Computed values

- zinc tungsten oxide (space group P2/c), uniaxially strained by +2.4% along [001]: SevenNet-0 (machine-learned potential) V/N 12 A^3/atom [experiment: unstrained ZnWO4 (P2/c): volume 11.07 Å³/atom (293 K, diffraction)]
- V3TaRu2 intermetallic (space group P4/mmm): r²SCAN V/N 14 A^3/atom
- Li3Pb (space group Fm-3m), at 3 GPa: BEEF-vdW V/N 17 A^3/atom [experiment: Li3Pb (Fm-3m) at ambient pressure: volume 18.69 Å³/atom (diffraction)]
- Na2CdSSe (space group Cm): PBEsol V/N 23 A^3/atom
- MgCdSn2SbAs3 (space group Cm): PET-OMat-S (machine-learned potential) V/N 31 A^3/atom
- Sc3Cu2Al intermetallic (space group P4/mmm): LDA V/N 17 A^3/atom
- silver scandium fluoride Ag2ScF5 (space group Immm), under an applied pressure of 6 GPa: r²SCAN+SOC V/N 13 A^3/atom
- Ra2LaSbO6 (space group R-3), uniaxially strained by +0.75% along [11-20]: PET-MAD-S 1.6 (machine-learned potential) V/N 17 A^3/atom
- In2GaAlO6 (space group P-6m2), at 10 GPa: PBEsol V/N 11 A^3/atom
- ordered Mg0.25Hg0.75Se (space group P-43m): r²SCAN V/N 29 A^3/atom
- TaNbCuAl3 (space group R3m), +1% uniaxial strain along [1-100]: PBEsol V/N 15 A^3/atom
- molybdenum(VI) sulfide (space group Imma): PET-MAD-S 1.6 (machine-learned potential) V/N 19 A^3/atom
- gallium monoarsenide (space group P42/mnm): GFN1-xTB (tight binding) V/N 25 A^3/atom [experiment: GaAs (F-43m): volume 22.59 Å³/atom (diffraction)]
- Pb2Ge7Si (space group Cm): MACE-MPA-0 (machine-learned potential) V/N 26 A^3/atom
- NbW3CN3 (space group P3m1): r²SCAN+D3(BJ)-ATM V/N 10 A^3/atom
- SrAuAg intermetallic (space group P-6m2): PET-OMat-S (machine-learned potential) V/N 27 A^3/atom
- ordered Hf0.5Zr0.5Ge (space group Pm): HSE06 V/N 18 A^3/atom
- ordered Sn0.5Ge0.5 (space group P-6m2): LDA V/N 27 A^3/atom
- B2NP (space group Pmc21), biaxial ε∥ = -2.4%, (100) plane: GFN1-xTB (tight binding) V/N 8 A^3/atom
- CdI2-type vanadium(II) iodide, uniaxially strained by +1.5% along [1-100]: MACE-MPA-0+D3(BJ) (machine-learned potential) V/N 33 A^3/atom
- CuAl2Se3I (space group Cm): r²SCAN V/N 25 A^3/atom
- lanthanum nickel boride LaNi2B2 (space group C2/c): PBEsol V/N 13 A^3/atom
- strontium lanthanum tin oxide SrLa2SnO6 (space group R-3): r²SCAN V/N 16 A^3/atom
- LaYO4 (space group Cm): r²SCAN V/N 14 A^3/atom